DFT-PBEsol run on N2 O1 Zr2 [I4/mmm, #139] finished: calculated smallest direct gap = 1.871 eV
TASK run on Mo1 O12 W3 [I4mm, #107] finished: calculated smallest direct gap = 1.037 eV
HSE06+D3(BJ) run on Ga3 Sb1 Se6 [P21/m, #11] finished: calculated smallest direct gap = 1.531 eV
M06-2X run on O5 Sn1 W1 [C2, #5], uniaxial strain ∥ [010]: +2% finished: calculated smallest direct gap = 7.182 eV
PBEsol+U run on Sr3MgO4 [Pm-3m] finished: calculated smallest direct gap = 2.119 eV
PBE0 run on S3 Sn1 Zn1 [R-3, #148] finished: calculated smallest direct gap = 3.053 eV
DFT-PBEsol run on mercury(II) telluride [P42/mnm, #136] (remark: doubtful: the gap is so narrow that the bands may be crossed or inverted) finished: calculated smallest direct gap = 0.112 eV; vs lab value: HgTe (F-43m): band gap = 0.0 eV (300 K)
hybrid DFT (HSE06) run on Cs2 Si1 Zn1 [Cmcm, #63], -3% biaxial strain parallel to (001), zero out-of-plane strain finished: calculated smallest direct gap = 0.988 eV, hole mass (harmonic mean over directions) = 0.570 m_e, energy relative to the unstrained cell = 7.778 meV/atom, mean in-plane stress, positive in tension = -1.164 GPa
LAK run on ZnSnP14 [Pnma], -1.5% uniaxial strain along [010] finished: calculated smallest direct gap = 1.674 eV; vs lab value: unstrained ZnSnP14 (Pnma): band gap = 1.6 eV
GLLB-SC run on chalcopyrite copper aluminum selenide [I-42d, #122], (100) in-plane biaxial strain of +3% finished: calculated smallest direct gap = 2.430 eV; vs lab value: unstrained CuAlSe2 (I-42d): band gap = 2.67 eV (direct)
r²SCANh run on Ag1 Li1 S4 Sc2 [Ima2, #46], in the Sc2LiAgSe4 lattice finished: calculated smallest direct gap = 2.015 eV
r²SCAN+D3(BJ) run on Hf2 S10 Sn3 [C2/m, #12] finished: calculated smallest direct gap = 1.264 eV
DFT (r2SCAN) run on wurtzite indium monoarsenide [P63mc, #186], (10-10) in-plane biaxial strain of +0.8% (remark: doubtful: the gap is so narrow that the bands may be crossed or inverted) finished: calculated smallest direct gap = 0.024 eV; vs lab value: InAs (wurtzite, P63mc): band gap = 0.48 eV (nanostructure, 10 K, polarized photocurrent spectroscopy)
r²SCANh run on alpha-magnesium pyrovanadate, uniaxial strain ∥ [010]: -2% finished: calculated smallest direct gap = 4.551 eV, energy relative to the unstrained cell = 2.178 meV/atom, uniaxial stress, positive in tension = -2.990 GPa
hybrid DFT (HSE06) run on In3AlP2As2 [Cmm2] finished: calculated smallest direct gap = 1.436 eV
hybrid DFT (HSE06) run on AlGa3P2As2 [R3m] finished: calculated smallest direct gap = 1.983 eV
hybrid DFT (HSE06) run on Na2ZrTeO6 [R-3] finished: calculated smallest direct gap = 4.826 eV
DFT (r2SCAN) run on Li3 Nb1 O8 [I-42m, #121] finished: calculated smallest direct gap = 3.189 eV
mBJ run on NaLa2TlS4 [P2/m] finished: calculated smallest direct gap = 2.295 eV
hybrid DFT (HSE06) run on Cu2 Sn1 Te3 [Cc, #9] (remark: doubtful) finished: calculated smallest direct gap = 0.298 eV
DFT (r2SCAN) run on Cu2CdSiTe4 [Ama2], +6.75% shear strain between [100] and [010] finished: calculated smallest direct gap = 0.512 eV
HSE06+D3 run on Br1 Cl1 Ga2 O2 [Pmm2, #25] finished: calculated smallest direct gap = 4.159 eV
HSE06@PBE run on Cs3AuGe4 [Pmmn], +2.4% biaxial strain in the (001) plane finished: calculated smallest direct gap = 1.413 eV
mBEEF run on scheelite-type barium tungsten oxide finished: calculated smallest direct gap = 5.156 eV
HSE06+D3(BJ) run on Sb2Si3S9 [P63/m], -2% biaxial strain in the (0001) plane finished: calculated smallest direct gap = 2.859 eV
hybrid DFT (HSE06) run on Hf2 S7 Se1 Zr2 [Cm, #8] finished: calculated smallest direct gap = 1.134 eV
DFT (r2SCAN) run on stannic sulfide, 2D form finished: calculated smallest direct gap = 2.219 eV
RS-DDH run on Al5 Sb3 Se3 [Pmm2, #25], uniaxial ε_[010] = +2.4%, ε⊥ = 0 finished: calculated smallest direct gap = 1.486 eV
DSH run on ditantalum pentoxide [Cmmm, #65], [001]–[100] shear strain: +3.6% finished: calculated smallest direct gap = 5.228 eV; vs lab value: unstrained Ta2O5 (Amm2): band gap = 4.0 eV (powder, diffuse reflectance)
PBE0 run on Cd5HgS5Te [P3m1], at 4 GPa (remark: doubtful: the result may owe much to the strain of another method's geometry) finished: calculated smallest direct gap = 1.106 eV
hybrid DFT (HSE06) run on LiAg2SbSe4 [I-4] finished: calculated smallest direct gap = 1.175 eV
optB88-vdW run on CsGeO6Cl [P312], -1.6% uniaxial strain along [11-20] finished: calculated smallest direct gap = 2.663 eV